First-principles data

| Formula | Symmetry | Case | Theory | Volume [Å^3/atom] | measured |
|---|---|---|---|---|---|
| V2Co3 | I4/mmm | at 4 GPa | r2SCAN meta-GGA | 11.2 | - |
| BeTe | F-43m | -1.2% biaxial strain in the (110) plane | vdW-DF3-opt1 | 21.9 | - |
| Heusler TaRu2Al | Fm-3m | - | PET-OMAD-S (machine-learned potential) | 14.3 | - |
| Ru2PdAl3 | Cmmm | - | DFT (PBEsol) | 13.3 | - |
| Sr2BiCl2 | I4/mmm | - | r2SCAN meta-GGA | 32.6 | - |
| PtS2 | R-3m | - | r²SCAN+D3(BJ) | 19.1 | PtS2 (P-3m1): volume 18.26 Å³/atom (diffraction) |
| CsNa2BN2 | I4/mmm | - | HSE06 hybrid DFT | 16.7 | - |
| Ni2GeO4 | Fd-3m | - | r2SCAN meta-GGA | 9.9 | - |
| Sr2ZrPbO6 | Pm | - | r2SCAN meta-GGA | 19.0 | - |
| K2In2SiGe3O12 | P1 | - | DFT (PBEsol) | 13.2 | - |
| BaPdZn2Si | I4mm | - | HSE06 hybrid DFT | 21.0 | - |
| Sr2ZnAsBi | Cmc21 | - | PBE0 | 31.2 | - |
| TiP-type MoC | - | - | HSE06 hybrid DFT | 10.2 | - |
| CuAlGe | F-43m | - | DFT (PBEsol) | 16.5 | - |
| VCoGe | P63/mmc | - | DFT-LDA | 11.7 | - |
| rock salt MgSe | Fm-3m | - | PBEsol+D3 | 19.8 | - |
| Ta6NiPt | Pm-3 | - | HSE06 hybrid DFT | 16.7 | - |
| Zr5Ru | Cmmm | - | DFT (PBEsol) | 20.4 | - |
| Ta4AlGe | I422 | - | rev-vdW-DF2 | 17.0 | - |
| Cs3TaS2Po2 | Fmm2 | - | DFT (PBEsol) | 43.5 | - |
| Ca2PdPtN2 | Pmmm | - | revTPSS | 16.7 | - |
| Cd4Zn3S5Te2 | R3m | - | HSE06 hybrid DFT | 25.5 | - |
| CuPS | Pnma | - | PET-OMAD-S (machine-learned potential) | 16.9 | - |
| hexagonal close-packed Al | - | uniaxially strained by +0.8% along [0001] | vdW-DF3-opt1 | 16.6 | unstrained Al (Fm-3m): volume 16.41 Å³/atom (diffraction) |
| Y3GaN | Pm-3m | uniaxially strained by +1.6% along [001] | MACE-MPA-0 (machine-learned potential) | 21.7 | - |
| CaSnO3 | R-3 | - | rigid-ion Morse (force field) | 13.4 | volume 13.29 Å³/atom (diffraction) |
| Mg3ZnTe4 | R-3m | - | HSE06 hybrid DFT | 25.4 | - |
| Ga2PSb | R3m | biaxially strained by -2.4% in the (0001) plane | DFT (PBEsol) | 23.3 | - |
| BaMgPtGe2 | I-4m2 | - | r²SCAN+SOC | 22.1 | - |
| RbNaZrF6 | P312 | - | r2SCAN meta-GGA | 19.1 | - |
| In2BiSbS6 | Pmn21 | biaxially strained by -0.75% in the (100) plane | DFT (PBEsol) | 23.2 | - |
| Zr2SSeTe2 | P3m1 | uniaxially strained by +0.5% along [11-20] | r²SCAN+D3(BJ) | 27.6 | - |